First-principles data

Crystal	Space group	Theory	Elastic constant C33 [GPa]	Elastic constant C44 [GPa]	Elastic constant C66 [GPa]	experiment
AlTi₄N₃ MAX phase	-	revTPSS	383	170	158	-
Ti₂GeC MAX phase	P6₃/mmc	revTPSS	314	134	113	-
tetragonal terbium tetraboride	P4/mbm	vdW-DF2	399	104	129	-
mcconnellite (cuprous chromite)	-	PBE+U	428	31.0	80.1	C33 = 470 GPa (experimental value quoted from Aktas et al.)
CdSb	Pbca	AM05	71.0	13.4	21.0	-
tetragonal dimolybdenum nitride	-	PBE0	420	72.6	178	-
rutile germania	P4₂/mnm	DFT-LDA	569	152	262	C33 = 599.4 GPa (rutile structure, 298 K), C44 = 161.5 GPa (single crystal, ultrasonics), C66 = 258.4 GPa (rutile structure, 298 K)
rock salt lithium bromide	-	vdW-DF3-opt2	52.6	20.9	20.9	C44 = 19.1 GPa (rock salt, single crystal)
hexagonal calcium fluoride phosphate	P6₃/m	BLYP	159	29.4	42.7	C33 = 180.5 GPa (fluorapatite, single crystal, 298 K, natural crystal, ultrasonic pulse superposition), C44 = 42.75 GPa (ultrasonic), C66 = 49.5 GPa (fluorapatite, sonic velocity)
C14 TiCr₂	-	BLYP	263	42.3	71.8	-
rock-salt SrO	Fm-3m	RPBE	138	53.5	53.5	C44 = 59 GPa (cubic, single crystal, 300 K)
face-centered cubic nickel	-	PBE+D3	307	149	149	C44 = 124.7 GPa (single crystal, 293 K, adiabatic)